Simulation summary

* InLi3 (Fm-3m): PET-MAD-S 1.6 (machine-learned potential) polycrystalline P-wave velocity 3.501 km s⁻¹, transverse acoustic velocity vT in polycrystalline form 1.803 km s⁻¹, Debye temperature ΘD from the average sound velocity 227.9 K
* fcc rhodium: GFN1-xTB (tight binding) polycrystalline P-wave velocity 5.065 km s⁻¹, transverse acoustic velocity vT in polycrystalline form 2.674 km s⁻¹, Debye temperature ΘD from the average sound velocity 367.3 K [measured: longitudinal speed of sound 6190 m/s, or 6.19 km/s, transverse speed of sound 3465 m/s (polycrystal, 293 K), Debye temperature 480 K (0 K)]
* spinel hafnium(IV) nitride: MACE-MPA-0 (machine-learned potential) polycrystalline P-wave velocity 5.308 km s⁻¹, transverse acoustic velocity vT in polycrystalline form 2.662 km s⁻¹, Debye temperature ΘD from the average sound velocity 376.8 K
* cubic BaZrO3 (Pm-3m), at 4 GPa: DFT (r2SCAN) polycrystalline P-wave velocity 7.143 km s⁻¹, transverse acoustic velocity vT in polycrystalline form 4.103 km s⁻¹, Debye temperature ΘD from the average sound velocity 556.0 K [measured: BaZrO3 (Pm-3m) at ambient pressure: Debye temperature 544 K (from elastic constants, ultrasonic pulse echo)]
* fcc ruthenium: PET-OMat-S (machine-learned potential) polycrystalline P-wave velocity 6.502 km s⁻¹, transverse acoustic velocity vT in polycrystalline form 3.688 km s⁻¹, Debye temperature ΘD from the average sound velocity 508.6 K [measured: Ru (A3, P63/mmc): Debye temperature 580 K; Ru (P63/mmc): longitudinal speed of sound 6728 m/s, or 6.728 km/s (polycrystal, 293 K); Ru (hcp, P63/mmc): transverse speed of sound 3740 m/s]
* Hg4SeS3 (P-43m): Stillinger-Weber (force field) polycrystalline P-wave velocity 3.459 km s⁻¹, transverse acoustic velocity vT in polycrystalline form 1.700 km s⁻¹, Debye temperature ΘD from the average sound velocity 192.2 K
* ZnLa (Pm-3m): PET-OMat-S (machine-learned potential) polycrystalline P-wave velocity 3.247 km s⁻¹, transverse acoustic velocity vT in polycrystalline form 1.665 km s⁻¹, Debye temperature ΘD from the average sound velocity 186.1 K
* B2 ErZn (Pm-3m): PET-OMat-S (machine-learned potential) (remark: not the ground state) polycrystalline P-wave velocity 3.441 km s⁻¹, transverse acoustic velocity vT in polycrystalline form 1.936 km s⁻¹, Debye temperature ΘD from the average sound velocity 228.6 K
* Mo3Pt (Pm-3m): EAM (force field) polycrystalline P-wave velocity 3.536 km s⁻¹, transverse acoustic velocity vT in polycrystalline form 1.519 km s⁻¹, Debye temperature ΘD from the average sound velocity 200.3 K
* CsCl-type cesium auride: PET-OMat-S (machine-learned potential) polycrystalline P-wave velocity 1.700 km s⁻¹, transverse acoustic velocity vT in polycrystalline form 0.991 km s⁻¹, Debye temperature ΘD from the average sound velocity 94.26 K [measured: Debye temperature 72 K (CsCl type, 4.2 K, from recoil-free fraction relative to metallic Au, at 1 bar, 197Au Mössbauer spectroscopy)]
* rocksalt titanium carbide: GFN1-xTB (tight binding) polycrystalline P-wave velocity 9.515 km s⁻¹, transverse acoustic velocity vT in polycrystalline form 5.254 km s⁻¹, Debye temperature ΘD from the average sound velocity 814.5 K [measured: longitudinal speed of sound 10.03 km/s (298 K), transverse speed of sound 6.1 km/s (ceramic, 96% dense, pulse-echo ultrasonic), Debye temperature 845 K (calorimetric)]
* CdSnO3 (cadmium metastannate) (R3c): DFT-PBEsol polycrystalline P-wave velocity 5.903 km s⁻¹, transverse acoustic velocity vT in polycrystalline form 3.109 km s⁻¹, Debye temperature ΘD from the average sound velocity 446.0 K [measured: CdSnO3 (perovskite structure, Pnma): longitudinal speed of sound 6.33 km/s (polycrystal), transverse speed of sound 3.38 km/s (polycrystal)]
* Co3PbC (Pm-3m): SevenNet-0 (machine-learned potential) polycrystalline P-wave velocity 4.270 km s⁻¹, transverse acoustic velocity vT in polycrystalline form 1.791 km s⁻¹, Debye temperature ΘD from the average sound velocity 264.2 K
* AlMo4Se8 (F-43m): MACE-MPA-0 (machine-learned potential) polycrystalline P-wave velocity 4.529 km s⁻¹, transverse acoustic velocity vT in polycrystalline form 2.387 km s⁻¹, Debye temperature ΘD from the average sound velocity 288.8 K
* cubic perovskite barium ruthenate: SevenNet-0 (machine-learned potential) polycrystalline P-wave velocity 5.450 km s⁻¹, transverse acoustic velocity vT in polycrystalline form 2.743 km s⁻¹, Debye temperature ΘD from the average sound velocity 385.1 K
* fcc palladium: GFN1-xTB (tight binding) polycrystalline P-wave velocity 3.869 km s⁻¹, transverse acoustic velocity vT in polycrystalline form 1.077 km s⁻¹, Debye temperature ΘD from the average sound velocity 145.7 K [measured: longitudinal speed of sound 4540 m/s (fcc, 293 K), transverse speed of sound 1.9 km/s (fcc), Debye temperature 275 K (from elastic constants, elastic constants extrapolated to 0 K)]
* GaFe4S8 (F-43m): PET-OMat-S (machine-learned potential) (remark: not the ground state) polycrystalline P-wave velocity 4.945 km s⁻¹, transverse acoustic velocity vT in polycrystalline form 2.866 km s⁻¹, Debye temperature ΘD from the average sound velocity 372.1 K
* GaScCu2O4 (P-3m1): DFT-PBEsol (remark: doubtful) polycrystalline P-wave velocity 6.399 km s⁻¹
* Co (cobalt) (Fm-3m): DFT-PBEsol (remark: doubtful) polycrystalline P-wave velocity 6.623 km s⁻¹, transverse acoustic velocity vT in polycrystalline form 3.572 km s⁻¹, Debye temperature ΘD from the average sound velocity 544.2 K [measured: Debye temperature 410 K (cubic); Co (P63/mmc): longitudinal speed of sound 5.73 km/s (298 K), transverse speed of sound 3.1 km/s (293 K)]
* L12 Cu3Au (Pm-3m): EAM (force field) polycrystalline P-wave velocity 3.351 km s⁻¹, transverse acoustic velocity vT in polycrystalline form 1.413 km s⁻¹, Debye temperature ΘD from the average sound velocity 201.3 K [measured: Debye temperature 285 K (ordered L1_2, calorimetric)]
* Ca3ZnO4 (Pm-3m): MACE-MPA-0+D3(BJ) (machine-learned potential) polycrystalline P-wave velocity 7.484 km s⁻¹, transverse acoustic velocity vT in polycrystalline form 4.369 km s⁻¹, Debye temperature ΘD from the average sound velocity 616.6 K
* zincblende gallium nitride: AM05 polycrystalline P-wave velocity 7.342 km s⁻¹, transverse acoustic velocity vT in polycrystalline form 4.199 km s⁻¹, Debye temperature ΘD from the average sound velocity 618.2 K [measured: GaN (P63mc): longitudinal speed of sound 7.799 km/s (single crystal, average of measured single-crystal elastic constants), transverse speed of sound 4.44 km/s (from the single-crystal elastic constants); GaN (wurtzite, P63mc): Debye temperature 600 K]
* gamma′-Co3Ta: EAM (force field) polycrystalline P-wave velocity 5.265 km s⁻¹, transverse acoustic velocity vT in polycrystalline form 2.599 km s⁻¹, Debye temperature ΘD from the average sound velocity 376.0 K
* AlGaInSb3 (Cm): DFT (r2SCAN) polycrystalline P-wave velocity 4.176 km s⁻¹, transverse acoustic velocity vT in polycrystalline form 2.388 km s⁻¹, Debye temperature ΘD from the average sound velocity 251.3 K
* wurtzite SiGe (P63mc): DFT (LDA) polycrystalline P-wave velocity 6.390 km s⁻¹, transverse acoustic velocity vT in polycrystalline form 3.811 km s⁻¹, Debye temperature ΘD from the average sound velocity 455.8 K
* SrV2O6 (strontium metavanadate) (Fm-3m): PET-MAD-S 1.6+D3(BJ) (machine-learned potential) polycrystalline P-wave velocity 9.196 km s⁻¹, transverse acoustic velocity vT in polycrystalline form 5.409 km s⁻¹, Debye temperature ΘD from the average sound velocity 791.1 K
* zinc aluminate spinel: SevenNet-0 (machine-learned potential) polycrystalline P-wave velocity 8.285 km s⁻¹, transverse acoustic velocity vT in polycrystalline form 4.486 km s⁻¹, Debye temperature ΘD from the average sound velocity 697.2 K
* PbSrZr2O6 (Fm-3m): MACE-MPA-0 (machine-learned potential) polycrystalline P-wave velocity 6.465 km s⁻¹, transverse acoustic velocity vT in polycrystalline form 3.571 km s⁻¹, Debye temperature ΘD from the average sound velocity 482.0 K
* fluorite-type Sn2Pt: CHGNet 0.3.0 (machine-learned potential) polycrystalline P-wave velocity 3.081 km s⁻¹, transverse acoustic velocity vT in polycrystalline form 0.567 km s⁻¹, Debye temperature ΘD from the average sound velocity 67.77 K
* fluorite cadmium fluoride: SevenNet-0 (machine-learned potential) polycrystalline P-wave velocity 4.339 km s⁻¹, transverse acoustic velocity vT in polycrystalline form 1.792 km s⁻¹, Debye temperature ΘD from the average sound velocity 252.0 K [measured: longitudinal speed of sound 4.829 km/s (fluorite, 295 K, Hill average of single-crystal constants, ultrasonic pulse), transverse speed of sound 2.274 km/s (fluorite, 295 K, Hill average of single-crystal constants, ultrasonic pulse), Debye temperature 317 K (CaF2 type, 298 K, diffraction, X-ray Debye-Waller factors)]
* PbCNi3 (Pm-3m): MACE-MPA-0 (machine-learned potential) polycrystalline P-wave velocity 4.426 km s⁻¹, transverse acoustic velocity vT in polycrystalline form 1.971 km s⁻¹, Debye temperature ΘD from the average sound velocity 286.9 K
* Cd2Sb2O7 (cadmium pyroantimonate) (Fd-3m): MACE-MPA-0 (machine-learned potential) polycrystalline P-wave velocity 6.099 km s⁻¹, transverse acoustic velocity vT in polycrystalline form 3.431 km s⁻¹, Debye temperature ΘD from the average sound velocity 485.0 K